Computed values

Task: estimate the PET-OMAD-S (machine-learned potential) result for BaFCl (F4̄3m, #216) (constrained to the SrFCl lattice) (remark: without LO-TO splitting).
Answer: highest phonon wavenumber at q = 0 (without LO–TO splitting) 265 cm⁻¹

Task: estimate the rev-vdW-DF2 result for CaZrFe₄ (F4̄3m, #216).
Answer: density of states N(E) averaged over approximately E_F ± 0.2 eV 0.762 states/eV per atom, spin polarization ratio near the Fermi energy 10.86 % and largest on-site spin moment 1.579 μ_B

Q: What does RPBE give for HfTeF₂ (P4/mmm, #123)?
A: The second-order elastic constant C44 is 21.19 GPa, the Poisson's ratio ν_H in the Hill approximation is 0.285, the longitudinal sound speed in the polycrystalline material is 4.608 km/s, the shear sound speed (polycrystalline) is 2.527 km/s and the elastic-constant Debye temperature T_D is 287.8 K.

Q: What does GW (G₀W₀@PBE) give for ordered AsSbSe₀.₅Te₂.₅ (Pm, #6) (biaxially strained by -0.5% in the (001) plane) (remark: doubtful: the k-points may have missed a band edge, or a crossing of bands)?
A: The calculated min. direct gap is 0.311 eV.

Q: What does MACE-MPA-0 (machine-learned potential) give for Au₂CdSiSe₄ (I4̄, #82)?
A: The average volume per atom is 26.2 Å^3/atom.

Task: estimate the PBE0@PBE result for InAlO₃ (Cm, #8).
Answer: calculated band-gap energy 3.87 eV

Task: estimate the HSE06@PBE result for Mg3ZnO4 (Pm-3m) (at 20 GPa).
Answer: calculated band-gap energy 4.91 eV

Q: What does LDA give for a 2D sheet of SnSb₂Te₄ (biaxial in-plane strain ε = -1.5%)?
A: The ionization potential is 4.70 eV.

Task: estimate the PBE+D3 result for CeCuSn (P6₃mc, #186).
Answer: density of states N(E) averaged over approximately E_F ± 0.2 eV 2.245 states/eV per atom, spin polarization ratio near the Fermi energy 84.02 % and largest on-site spin moment 0.684 μ_B

Q: What does PBEsol give for GdRh₃B (Pm3̄m, #221) (uniaxial [001] strain of -3.6%, laterally clamped)?
A: The net magnetic moment μ is 1.40 μB/atom.
Experiment gives unstrained GdRh3B (cubic perovskite, Pm-3m) a saturation moment per atom of 1.374 μB (ceramic, 2 K, isothermal magnetisation).

Q: What does LDA give for PbZrO₂Se (P4/mmm, #123)?
A: The heat of formation is -2.04 eV atom⁻¹.

Q: What does MACE-MPA-0 (machine-learned potential) give for HfZr₂SiO₈ (Amm2, #38) (remark: without LO-TO splitting)?
A: The highest phonon wavenumber at q = 0 (without LO–TO splitting) is 824 cm⁻¹.